Simulation summary

Compound & Symmetry & Case & Functional & Remark & Result & measured \\
\hline
CaMn$_2$Sb$_2$ & P$\bar{3}$m1 & biaxial ε$_∥$ = +2%, (0001) plane & LDA (VWN) & not the ground state & mean density of states in a window of roughly ±0.2 eV centred on E$_F$ 1.173 states/eV per atom; spin polarization near E$_F$ -43.60 %; maximum site-projected spin moment 2.828 Bohr magnetons & unstrained CaMn2Sb2 (P-3m1): ordered moment 3.46 μB (for Mn, neutron diffraction) \\
SrMg$_6$Al$_2$ & P4/mmm & biaxial ε$_∥$ = +0.75%, (001) plane & TM & - & mean density of states in a window of roughly ±0.2 eV centred on E$_F$ 0.384 states/eV per atom; strain energy 0.493 meV/atom; direction-averaged in-plane stress σ$_{ip}$ (positive for tension) 0.419 GPa & - \\
MoAg$_4$ & I4/mmm & - & PBEsol+D3(BJ)-ATM & - & mean density of states in a window of roughly ±0.2 eV centred on E$_F$ 0.415 states/eV per atom & - \\
Ta5Nb3 & Im-3m & - & HSE06 hybrid DFT & doubtful & mean density of states in a window of roughly ±0.2 eV centred on E$_F$ 1.113 states/eV per atom & - \\
Mg$_2$NiCu & Fm$\bar{3}$m & - & HSE06 hybrid DFT & - & mean density of states in a window of roughly ±0.2 eV centred on E$_F$ 0.332 states/eV per atom; average band velocity magnitude at E$_F$ 10.17 10⁵ m/s; isotropic shear modulus μ (Hill approximation) 36.09 GPa; Hill-averaged Young's modulus 94.03 GPa; elastic constant C$_{11}$ 100.8 GPa; elastic constant C$_{12}$ 68.85 GPa & - \\
Zr$_3$FeSe$_6$ & R$\bar{3}$ & - & PBEsol+SOC & - & mean density of states in a window of roughly ±0.2 eV centred on E$_F$ 0.644 states/eV per atom; maximum site-projected spin moment 2.875 Bohr magnetons; highest atom-resolved orbital moment m$_L$ in absolute value 0.186 Bohr magnetons & - \\
La$_2$Pt$_3$Ag$_3$ & Amm2 & biaxial ε$_∥$ = +1.2%, (001) plane & DFT (PBEsol) & - & mean density of states in a window of roughly ±0.2 eV centred on E$_F$ 0.497 states/eV per atom; strain energy 2.555 meV/atom; direction-averaged in-plane stress σ$_{ip}$ (positive for tension) 1.602 GPa & - \\
AuCuFe$_2$O$_4$ & P$\bar{6}$m2 & biaxial ε$_∥$ = -2.4%, (0001) plane & LAK & - & mean density of states in a window of roughly ±0.2 eV centred on E$_F$ 0.162 states/eV per atom; spin polarization near E$_F$ -48.26 %; maximum site-projected spin moment 4.118 Bohr magnetons & - \\
FeCoSi & P63/mmc & - & DFT-LDA & - & mean density of states in a window of roughly ±0.2 eV centred on E$_F$ 1.188 states/eV per atom; spin polarization near E$_F$ -41.52 %; maximum site-projected spin moment 1.778 Bohr magnetons & - \\
V2Ni3Pd3 & Fmmm & - & optB88-vdW & - & mean density of states in a window of roughly ±0.2 eV centred on E$_F$ 1.183 states/eV per atom; spin polarization near E$_F$ 92.94 %; maximum site-projected spin moment 1.175 Bohr magnetons & - \\
Pd$_5$Cd & C2/m & - & HSE06 hybrid DFT & - & mean density of states in a window of roughly ±0.2 eV centred on E$_F$ 0.864 states/eV per atom & - \\
CuPt-ordered In2AsSb & R3m & at 2 GPa & DFT-LDA & - & mean density of states in a window of roughly ±0.2 eV centred on E$_F$ 0.041 states/eV per atom & - \\